First-principles data

Task: estimate the MACE-MPA-0 (machine-learned potential) result for barium selenide (BaSe3) (space group No. 113).
Answer: volume per atom 30 Å3/atom
In the lab, it shows a volume of 28.15 Å³/atom (diffraction).

Q: What does rMGGAC give for orthorhombic tridymite (SiO2) (space group No. 20) (-1% uniaxial strain parallel to [001])?
A: The calculated band-gap energy is 6.8 eV.
Experiment gives unstrained SiO2 (phase not stated) a band gap of 9.0 eV (indirect).

Q: What does PBEsol give for the Ca-La-Au-Cu compound CaLaAuCu (space group No. 156) (in the unit cell of CaLaIrCu)?
A: The (ρλ)_ab is 14.16 10⁻¹⁶ Ω m² and the (ρλ)_c is 19.67 10⁻¹⁶ Ω m².

Task: estimate the MACE-MPA-0 (machine-learned potential) result for hafnium tungsten molybdenum silicide (HfW2MoSi4) (space group No. 6).
Answer: lowest ω_opt(Γ) (< 0 if imaginary) 62.46 1/cm

Task: estimate the PBEsol+D3(BJ) result for Ca6InGaO2 (space group Fm-3m) (at 2 GPa).
Answer: volume per atom 20 Å3/atom

Q: What does LDA give for indium aluminum arsenide (In2Al5As7) (space group No. 160)?
A: The hole eff. mass (directional harmonic avg.) is 0.165 mₑ.

Task: estimate the LDA result for cesium thallium indium chloride (Cs2TlInCl4) (space group No. 10).
Answer: incompressibility 24 GPa

Q: What does optB86b-vdW give for hafnium sulfide (HfS) (space group No. 109) (remark: doubtful: the gap is so narrow that the bands may be crossed or inverted)?
A: The calculated band-gap energy is 0.1 eV.

Task: estimate the LDA result for NaTlCu2Te2 (space group P-3m1).
Answer: calculated lowest direct band-gap energy E_dir 0.469 eV

Q: What does r2SCAN give for cesium potassium gold antimonide (CsKAuSb) (space group No. 40)?
A: The density is 5.247 g/cm3, the average nearest-neighbor distance is 3.126 Å, the lattice parameter along the a axis is 7.056 Å, the cell parameter along the b axis is 7.877 Å, the unit cell dimension c is 11.18 Å and the mean bond length at the Cs site for 15-fold coordination is 4.083 Å.

Q: What does r2SCAN give for RbScTe2 (space group R-3m)?
A: The E_form is -1.5 eV per atom.

Task: estimate the PET-OMat-S (machine-learned potential) result for ordered Ga0.5Al0.5Sb (space group No. 160).
Answer: volume per atom 30 Å3/atom

Q: What does HSE06 give for strontium tin telluride (Sr4SnTe5) (space group No. 139)?
A: The volume per atom is 37 Å3/atom.

Task: estimate the r2SCAN result for the Fe-Ru-Rh compound FeRuRh10 (space group No. 12) (remark: not the ground state).
Answer: E_form 0.0 eV per atom

Q: What does r2SCAN give for Ge3C (space group R-3m) (+0.8% biaxial strain in the (0001) plane)?
A: The electronic density of states near the Fermi level (within about 0.2 eV) is 0.048 states/eV per atom, the E_strained − E_unstrained is 1.480 meV per atom and the mean biaxial stress (tension positive) is 1.724 GPa.

Q: What does PBEsol+SOC give for iron silicide (Fe2Si) (space group No. 164) (-0.5% equibiaxial strain in (0001))?
A: The net magnetization is 0.7 μ_B/atom.

Task: estimate the r2SCAN result for AuMgCu2 (space group P4/mmm).
Answer: (ρλ)_ab 8.098 10⁻¹⁶ Ω m² and (ρλ)_c 7.280 10⁻¹⁶ Ω m²

Task: estimate the AM05 result for AgInC4P2N2 (space group Cmm2).
Answer: effective mass of electrons 1.47 mₑ

Task: estimate the rev-vdW-DF2 result for SrGe2 (space group R-3m) (remark: doubtful: it includes the strain energy of another functional's geometry).
Answer: E_form -0.5 eV per atom

Q: What does DD-PBE0 give for niobium vanadium oxide (NbVO5) (space group No. 40)?
A: The calculated lowest direct band-gap energy E_dir is 4.654 eV.

Q: What does r2SCAN give for HfSi3C4 (space group No. 160)?
A: The hole eff. mass (directional harmonic avg.) is 0.651 mₑ.

Q: What does vdW-DF3-opt2 give for B4PAsSb2 (space group No. 38) (-1.5% equibiaxial strain in (010))?
A: The volume per atom is 15 Å3/atom.

Q: What does PBEsol give for indium iron bromide (InFeBr6) (space group No. 2) (remark: doubtful: the result may have an error that comes from the set-up or the analysis)?
A: The highest spin moment of any atom is 3.678 μ_B.

Task: estimate the SOGGA result for the Ta-W-Ru compound Ta3W2Ru (space group No. 123).
Answer: electronic density of states near the Fermi level (within about 0.2 eV) 0.530 states/eV per atom

Q: What does PBEsol give for zinc scandium indium nitride (ZnSc2InN) (space group No. 123) (in the unit cell of MgSc2InN)?
A: The lowest ω_opt(Γ) (< 0 if imaginary) is 43.14 1/cm, the ρ_ab (phonon-limited, 300 K) is 40.78 μΩ·cm, the e-ph resistivity at 300 K (I ∥ c) is 60.54 μΩ·cm, the electron-phonon mass enhancement parameter λ is 0.419 and the electron mean free path at 300 K is 5.207 nm.

Task: estimate the r²SCAN-L result for the La-Hg-Hf-Bi compound LaHgHfBi3 (space group No. 11).
Answer: electronic density of states near the Fermi level (within about 0.4 eV) 0.382 states/eV per atom

Q: What does PBEsol+DMFT give for Mn2LaGe2N (space group No. 65) (-2% equibiaxial strain in (001))?
A: The largest lasting magnetic moment of any d shell in the paramagnetic regime is 2.140 μ_B and the max. instantaneous d moment is 2.698 μ_B.

Task: estimate the PBEsol result for Ga2AlRh3Ir3Sc3 (space group No. 44).
Answer: calculated band-gap energy 0.0 eV

Task: estimate the MACE-MPA-0 (machine-learned potential) result for the Ta-Pd compound Ta5Pd2 (space group No. 139) (+1.6% equibiaxial strain in (001)).
Answer: lowest ω_opt(Γ) (< 0 if imaginary) 57.62 1/cm

Task: estimate the PET-MAD-S 1.6 (machine-learned potential) result for InAgSiSe4 (space group No. 82).
Answer: E_form -0.5 eV per atom

Q: What does HSE06 give for gamma-Si3N4 (space group No. 227)?
A: The calculated band-gap energy is 4.8 eV.
Experimentally, it has a band gap of 5.05 eV.

Q: What does HSE06+D3(BJ) give for copper aluminum sulfide (CuAlS2) (space group No. 6) (under an applied pressure of 0.5 GPa)?
A: The calculated lowest direct band-gap energy E_dir is 2.523 eV.
When CuAlS2 (chalcopyrite, I-42d) at ambient pressure is measured, the band gap is 3.49 eV (direct).